Computed values

When Mg2CdZn4O7 [#160] is calculated with r²SCAN, the atomic volume is 12 Å³/atom. We ran HSE on GaAl5P5As [#156] (-2.4% equibiaxial strain in (0001)) and found that its length of lattice vector a is 3.798 Å, its lattice constant c is 19.33 Å, its ρ is 2.988 g/cc, its mean nearest-neighbor separation is 2.347 Å, its shortest Ga–neighbor distance in the first coordination shell is 2.341 Å and its longest Ga–neighbour distance in the first coordination sphere is 2.446 Å. When VPt [#129] is calculated with DFT-LDA, the atomic volume is 14 Å³/atom. When VPt (P4/mmm) is measured, the volume is 14.08 Å³/atom (diffraction). We ran vdW-DF3-opt2 on Li2CdGeS4 [I-42m] and found that its calculated band gap Eg is 2.1 eV. As measured, Li2CdGeS4 (Pmn21) has an optical gap of 3.1 eV (diffuse-reflectance spectroscopy).